First-principles data

At the HSE level, HfRhBi (space group F-43m) shows a theoretical VBM–CBM gap of 0.84 eV.

At the HSE level, Ga$_{3}$CsAs$_{2}$S$_{2}$ (space group #119) shows a theoretical VBM–CBM gap of 1.78 eV.

At the HSE level, CuTe2Cl (space group Pcca) shows a theoretical VBM–CBM gap of 1.33 eV. Measurements on CuTe2Cl (P21/c) find an optical gap of 1.2 eV (single crystal, 298 K, spectral reflectance).

According to optB86b-vdW, Pt$_{2}$ThCaSb$_{2}$ (space group #115) has a theoretical VBM–CBM gap of 0.00 eV.

At the an optimally tuned hybrid with spin-orbit coupling level, BaLi$_{2}$SiS$_{4}$ (space group #121) shows a theoretical VBM–CBM gap of 4.57 eV.

According to r2SCAN+U, ThCoI$_{5}$Br (space group #4) has a theoretical VBM–CBM gap of 2.21 eV.

According to HSE, S$_{3}$O$_{4}$Br$_{6}$ (space group #5) has a theoretical VBM–CBM gap of 3.31 eV.

According to r²SCAN, AuGd$_{4}$O$_{4}$N (space group #164) has a theoretical VBM–CBM gap of 0.88 eV.

According to HSE, lithium aluminium oxide (space group #33) has a theoretical VBM–CBM gap of 6.94 eV.

According to r²SCAN, platinic oxide (space group #12) has a theoretical VBM–CBM gap of 0.86 eV. Measurements on PtO2 (P-3m1) find a band gap of 1.8 eV (nanostructure, quoted from Jin et al.).

According to DD-r2SCANH with spin-orbit coupling, CsAuSe$_{2}$O$_{8}$ (space group #12) has a theoretical VBM–CBM gap of 4.84 eV.

At the HSE level, GaLiAs$_{2}$O$_{7}$ (space group #5) shows a theoretical VBM–CBM gap of 5.03 eV.

At the HSE level, KAgF6 (space group R-3) shows a theoretical VBM–CBM gap of 3.56 eV.

According to G0W0 with spin-orbit coupling, tetragonal calcium wolframate has a theoretical VBM–CBM gap of 6.52 eV.

At the HSEsol level, BeLi$_{2}$Cl$_{4}$ (space group #121) shows a theoretical VBM–CBM gap of 7.53 eV.

According to HSEsol, Sr2Br3 (space group C2/m) has a theoretical VBM–CBM gap of 0.77 eV.

At the r2SCAN+rVV10 level, NaSrAs (space group F-43m) shows a theoretical VBM–CBM gap of 1.77 eV.

According to r²SCAN, IrTiRb$_{2}$O$_{6}$ (space group #36) has a theoretical VBM–CBM gap of 0.61 eV.

According to r²SCAN, WNi2B2 (space group Cmmm) has a theoretical VBM–CBM gap of 0.00 eV.

At the HSE06 with spin-orbit coupling level, spinel Sc$_{2}$ZnSe$_{4}$ shows a theoretical VBM–CBM gap of 0.77 eV. Measurements on it find a band gap of 1.33 eV (powder, band-to-band photoluminescence peak).

According to HSE, Pb$_{2}$Na$_{2}$CsCl$_{7}$ (space group #139) has a theoretical VBM–CBM gap of 3.00 eV.

According to GGA-PBE, dichromium boride (space group #180) has a theoretical VBM–CBM gap of 0.00 eV. As measured, Cr2B (tetragonal, I4/mcm) has a band gap of 0 eV (metallic, no gap).

According to HSE, Bi$_{3}$Te$_{3}$BrCl$_{2}$ (space group #157) has a theoretical VBM–CBM gap of 1.81 eV.

At the DD-r2SCANH with spin-orbit coupling level, Ba3Si2B6O16 (space group P-1) shows a theoretical VBM–CBM gap of 9.35 eV.

According to HSEsol, Cd$_{2}$CaAsP (space group #164) has a theoretical VBM–CBM gap of 1.20 eV.

According to r²SCAN, rubidium tetrachloroaurate(III) (space group #15) has a theoretical VBM–CBM gap of 2.20 eV. As measured, RbAuCl4 (C2/c) has an optical gap of 2.37 eV (layered ABX4 type, monoclinic, powder absorption spectroscopy).

According to r²SCAN, copper(II) metavanadate (space group #65) has a theoretical VBM–CBM gap of 1.31 eV.

At the HSE level, Cu$_{2}$YLiAs$_{2}$ (space group #164) shows a theoretical VBM–CBM gap of 0.00 eV.

At the HSE level, anatase titanium(IV) oxide (space group #141) shows a theoretical VBM–CBM gap of 3.64 eV. Experiment gives it a band gap of 3.2 eV (anatase, bulk value).

According to r²SCAN, FeCu$_{3}$O$_{4}$ (space group #72) has a theoretical VBM–CBM gap of 0.52 eV.

According to HSE, CsPSe$_{4}$ (space group #12) has a theoretical VBM–CBM gap of 2.41 eV.

At the HSE level, Ta$_{3}$Cs$_{2}$I$_{5}$Cl$_{4}$ (space group #12) shows a theoretical VBM–CBM gap of 1.90 eV.